Calculated properties

| crystal | symmetry | case | functional | remark | result | lab value |
|---|---|---|---|---|---|---|
| ordered Mg0.4Cd0.2Hg0.4Te | No. 21 | - | optB88-vdW | - | calculated band-gap energy 0.53 eV | - |
| RbKS5 | Cm | on the lattice of RbKSe5 | r2SCAN | - | directionally averaged hole effective mass (harmonic mean) 1.675 m_e | - |
| TaPtGe | No. 62 | - | PBEsol | without LO-TO splitting | maximum zone-center phonon frequency (no LO-TO splitting) 278 cm⁻¹ | - |
| NbPt | No. 10 | shear strain of +1.12% between the [001] and [010] directions | mBEEF | - | average DOS within approximately ±0.2 eV of the Fermi level 0.500 states/eV per atom; strain energy per atom 0.618 meV atom⁻¹; shear stress 1.114 GPa | - |
| alpha-titanium | No. 194 | shear strain of +6.75% between the [0001] and [11-20] directions | r2SCAN | doubtful: the average over energy may be far from the value at the Fermi level itself, and can even change the other way | average DOS within approximately ±0.2 eV of the Fermi level 1.002 states/eV per atom | - |
| chalcopyrite CuAlS2 | I-42d | +2.25% shear strain between [100] and [001] | sX-LDA | - | calculated direct gap Eg,dir 3.236 eV | unstrained CuAlS2 (I-42d): band gap = 3.5 eV (optical absorption and thermoreflectance) |
| TiCu5 | No. 216 | +1% [110] uniaxial strain | HSE06 | - | cell volume per atom 12.9 Å^3/atom | - |
| calcium metatantalate | No. 12 | - | v2-sregTM | - | electron band mass 1.23 m_e | - |